Calculated properties

compound; space group; case; method; remark; mean atomic volume [Å^3/atom]; measured
Ir3Pb2Al; P4/mmm, tetragonal; -; PBEsol; -; 17.0; -
ZnHgTe2; P3m1; -1.5% biaxial strain in the (11-20) plane; SevenNet-l3i5 (machine-learned potential); -; 32.7; -
Ag3Cu5; Cmmm, orthorhombic; -; HISS; -; 14.2; -
Y6C2NO3; C2/m, monoclinic; at 4 GPa; SevenNet-0 (machine-learned potential); -; 14.7; -
Ni2Ga2Al; P-3m1, trigonal; -1% biaxial strain in the (0001) plane; PBEsol; -; 13.2; -
NaTaN2; I-42d, tetragonal; -; PET-MAD-S 1.6 (machine-learned potential); -; 15.8; -
MgZnAl; Imma, orthorhombic; -; r2SCAN-L; -; 17.1; -
LaZrCu2Ga2; P-6m2, hexagonal; -; r²SCAN; -; 19.3; -
Ca5SeS3Te; Cm; -; r²SCAN; -; 25.6; -
Cs3ClBr2; Immm, orthorhombic; -; PBEsol; -; 44.7; -
CdGeBi2; I-42d, tetragonal; -; HSE06; -; 34.8; -
ordered Sn0.0625Ge0.75Si0.1875; P3m1, trigonal; +1.5% biaxial strain in the (0001) plane; r²SCAN; -; 23.5; -
VFe5; P2/m, monoclinic; -; PBEsol; doubtful; 11.1; -
TiVW2; Cmmm, orthorhombic; -; PBEsol; -; 15.0; -
Bi2AsS2; C2/m, monoclinic; -; r²SCAN; -; 26.6; -
Ca2InSbO6; C2/m; -0.8% biaxial strain in the (100) plane; r²SCAN; -; 12.5; -
LiIrS2; P-3m1; -; rev-vdW-DF2; -; 15.9; -
Sr2SCl2; R-3m, rhombohedral; -; PET-OMat-S+D3(BJ) (machine-learned potential); -; 29.3; -
Al2B2N2SbAs; Cm, monoclinic; -; r2SCAN+SOC; -; 13.4; -
Sr2RuH6; Fm-3m; +1% biaxial strain in the (001) plane; mBEEF; -; 12.7; unstrained Sr2RuH6 (Fm-3m): volume = 12.19 Å³/atom (diffraction)
Cd2ScBiO6; R3, rhombohedral; -; HSE06; -; 12.9; -
ordered AgInTe1.5Se0.5; C2, monoclinic; -; r²SCAN; -; 32.5; -
Cs2LiInCl6; Fm-3m, cubic; at 1 GPa; HSE12s; -; 26.7; Cs2LiInCl6 (R-3m) at ambient pressure: volume = 28.02 Å³/atom (diffraction)
WAl; P6_3/mmc, hexagonal; -; optB88-vdW; -; 15.6; -
Sr2CdBi2; Cmc2_1, orthorhombic; -; PBEsol; -; 34.1; -
PbSi2CGe2; P3m1, trigonal; +1% biaxial strain in the (11-20) plane; WC; -; 21.0; -
YScAuAg; P4mm, tetragonal; -; PET-MAD-S 1.6 (machine-learned potential); -; 21.6; -
VGaRu2; P4/mmm, tetragonal; -; PBEsol; -; 13.2; -
MgY2Te4; R-3m; -; r2SCAN+D3(BJ); -; 32.0; -
MgZr3Pt2CuAl2; Amm2; -; PET-OMat-S (machine-learned potential); -; 17.9; -
Be3N2; P63/mmc; -; HSE06; -; 6.7; Be3N2 (Ia-3): volume = 6.75 Å³/atom (diffraction)
SrMoF6; I4/m, tetragonal; -2% uniaxial strain along [110]; MACE-MPA-0 (machine-learned potential); -; 21.5; -